Calculated properties

Y8GeSb5 in I-4 by r2SCAN+rVV10 → mean atomic volume 27.2 A^3/atom
LiY2AgTe4 in P2/m by r2SCAN+rVV10 → mean atomic volume 28.6 A^3/atom
La4CoO8 in Cmmm by r2SCAN+U → mean atomic volume 13.8 A^3/atom
YbNiCu4 in F-43m by DFT-r2SCAN → mean atomic volume 13.7 A^3/atom
RhSbSe3 in Pnma by DFT-r2SCAN → mean atomic volume 23.1 A^3/atom
MgZnSi2P4 in I-4 by DFT-r2SCAN → mean atomic volume 19.9 A^3/atom
Ta5FeRu6 in Immm by DFT-r2SCAN → mean atomic volume 15.4 A^3/atom
CsPtWO6 in Imma by DFT-r2SCAN → mean atomic volume 14.9 A^3/atom
CuAu5Al in Cmcm by DFT-r2SCAN → mean atomic volume 16.9 A^3/atom
Ba4PbF10 in I4/mmm by DFT-r2SCAN → mean atomic volume 19.3 A^3/atom
Cs2CuSe2 in C2/m by r2SCAN+rVV10 → mean atomic volume 33.3 A^3/atom
Sc3Rh4Ge in P4/mmm by DFT-r2SCAN → mean atomic volume 15.7 A^3/atom
Pt7Ag3 in Amm2 by DFT-r2SCAN → mean atomic volume 15.8 A^3/atom
SrRhNpO6 in P-31c by DFT-r2SCAN → mean atomic volume 14.7 A^3/atom
Sc2CoRu in Fm-3m by DFT-r2SCAN → mean atomic volume 16.0 A^3/atom
La2CuInSe5 in Pnma by DFT-r2SCAN → mean atomic volume 24.5 A^3/atom [measured: volume = 24.26 Å³/atom (295 K, diffraction)]
ScCu2Ge2 in P4/nmm by DFT-r2SCAN → mean atomic volume 15.8 A^3/atom
SrNb4O8 in Cm by DFT-r2SCAN → mean atomic volume 12.7 A^3/atom
Ba3Pd7In2 in R-3m by DFT-r2SCAN → mean atomic volume 21.9 A^3/atom
La4IrAsTe2 in P2/m by r2SCAN+rVV10 → mean atomic volume 31.2 A^3/atom
Y3Co2Sn3 in Cmcm by DFT-r2SCAN → mean atomic volume 22.4 A^3/atom
LaCo5Ge3 in Cmcm by DFT-r2SCAN → mean atomic volume 15.1 A^3/atom
Ba3Au3In in C2/m by DFT-r2SCAN → mean atomic volume 32.5 A^3/atom
LaNiRhGa2 in P4/nmm by DFT-r2SCAN → mean atomic volume 18.2 A^3/atom
Ca3Pd2Au7 in R-3m by DFT-r2SCAN → mean atomic volume 20.3 A^3/atom
VIrPd2 in Amm2 by DFT-r2SCAN → mean atomic volume 14.1 A^3/atom
Zr2Mn5B4 in Fmmm by DFT-r2SCAN → mean atomic volume 11.5 A^3/atom
K3InO3 in P-1 by DFT-r2SCAN → mean atomic volume 20.3 A^3/atom
Na4LiCo3O8 in C2/m by r2SCAN+U → mean atomic volume 9.4 A^3/atom
Ba4InGa3 in Pmm2 by DFT-r2SCAN → mean atomic volume 37.0 A^3/atom
BaReH9 in Cmcm by DFT-r2SCAN → mean atomic volume 10.3 A^3/atom
BiPdTe in Pmn21 by r2SCAN+rVV10 → mean atomic volume 25.9 A^3/atom